Computed values

| Crystal | Space group | System | measured | Functional | Remark | Result |
|---|---|---|---|---|---|---|
| LiBiO3 | C2/m, No. 12 | - | - | HSE06 hybrid DFT | - | volume 13 Å³/atom |
| CuTaO3 (02-21) surface | R-3c, No. 167 | - | - | r²SCAN+rVV10 | - | surface energy 1.2 J/m2 |
| ordered Rb0.5K0.5UO3 | Fm-3m, No. 225 | - | - | HSE06 hybrid DFT | - | computed band gap 3.8 eV |
| W2Cu | I4/mcm, No. 140 | - | - | r2SCAN meta-GGA | - | density 16.59 g/cm³; cohesive energy 6.21 eV/atom; states at Fermi level 0.82 per eV per atom |
| HfNi3 | I4/mmm | (100) surface, no spin | - | r2SCAN meta-GGA | - | surface energy 2.5 J/m2 |
| CaAu3Ga4 (113) surface | P4/mmm, No. 123 | - | - | r²SCAN+rVV10 | - | work function 4.0 eV |
| Ta3GaSi5 | C2 | - | - | r2SCAN meta-GGA | - | shear modulus 147 GPa; Young's modulus 349 GPa |
| fischesserite Ag3AuSe2 | - | - | volume = 20.52 Å³/atom (diffraction) | r²SCAN+rVV10 | - | volume 20 Å³/atom |
| Hf2ZrN4 | I-42d | (312) surface | - | r2SCAN meta-GGA | - | surface energy 2.1 J/m2 |
| Nb2VC3 (001) surface | P4/nmm, No. 129 | - | - | r2SCAN meta-GGA | on the second side of (001), O next to Nb, H to C | energy of H2O's fragments side by side in r2SCAN -0.52 eV |
| LiMgBN2 | I-4m2, No. 119 | - | - | r²SCAN+U, scaled to measurement | - | energy of Mn²⁺'s emission from r2SCAN+U 2.04 eV |
| Zr3Nb2Ga3C (11-22) surface | P63/mcm, No. 193 | - | - | r2SCAN meta-GGA | - | surface energy 2.1 J/m2 |
| MgIn2Se2S2 | R-3m | - | - | r²SCAN+rVV10 | - | formation energy -1.0 eV/atom |
| Ag2Hg2SiSe3S2 | C2 | - | - | r2SCAN meta-GGA | - | magnetic moment 0.0 μB/atom |
| Ag15GaBP15N32 | I-4 | - | - | r²SCANh | - | formation energy -0.2 eV/atom |
| TiO2 | C2/m, No. 12 | - | TiO2 (orthorhombic): density = 4170 kg/m³ (293 K); TiO2 (rutile, P42/mnm): cohesive energy = 6.6 eV per atom | r2SCAN meta-GGA | - | density 3.32 g/cm³; energy above competing phases 65 meV/atom; cohesive energy 6.72 eV/atom |
| α-CoV2O6 | C2/m | - | - | r²SCAN+U+rVV10 | - | density 4.39 g/cm³; energy above competing phases -14 meV/atom |
| ordered Cs0.25Rb0.75VF3 | P63/mmc, No. 194 | - | - | HSE06 hybrid DFT | - | magnetic moment 0.0 μB/atom |
| RbZrTi4NbSi10Sb2 | Imm2 | - | - | r2SCAN meta-GGA | - | magnetic moment 0.0 μB/atom |
| Zr12CdTlC6Te4 | P-6 | - | - | r2SCAN meta-GGA | - | bulk modulus 131 GPa |
| Al2V4O13 | C2/m, No. 12 | - | - | HSE06 hybrid DFT | - | formation energy -2.5 eV/atom |
| AlV2Se4 | P21/m, No. 11 | double counting: fixed, kelvin: 600 | - | r²SCAN+DMFT at 600 K with a fixed double counting, paramagnetic | - | paramagnet's gap by DMFT 0.0 eV; paramagnet's largest lasting local moment along one axis by DMFT 2.75 μB; largest instantaneous local moment along one axis by DMFT 2.94 μB |
| ordered Zn5In0.5Ga1.5O8 | P2/m, No. 10 | - | - | r2SCAN meta-GGA | - | formation energy -1.8 eV/atom |
| Cs2Ca6Au2PbSb3 | P4mm, No. 99 | - | - | r²SCAN+rVV10 | - | formation energy -0.9 eV/atom |